cesium potassium silver antimonide CsKAgSb (Ama2, No. 40) | r2SCAN+rVV10 | atomic volume: 37.6 Å³/atom
lautite (CuAsS) (Pnma, No. 62) | r²SCAN | atomic volume: 19.3 Å³/atom [measured: volume 19.35 Å³/atom (298 K, diffraction)]
rubidium manganese bromide Rb3Mn2Br7 (P63, No. 173) | r2SCAN+U+rVV10 | atomic volume: 35.0 Å³/atom
nickel technetium oxide NiTcO3 (Pnna, No. 52) | r2SCAN+U | atomic volume: 10.8 Å³/atom
Li3Ga2H8(BH4) (P1, No. 1) | r²SCAN | atomic volume: 10.5 Å³/atom
Sr(NO2)2 (Cm) | HSE06 | atomic volume: 16.6 Å³/atom
cesium aluminum oxide Cs2Al4O7 (C2, No. 5) | r²SCAN | atomic volume: 15.8 Å³/atom
Zr-Ir-Al compound Zr3Ir2Al (Fd-3m, No. 227) | r²SCAN | atomic volume: 18.3 Å³/atom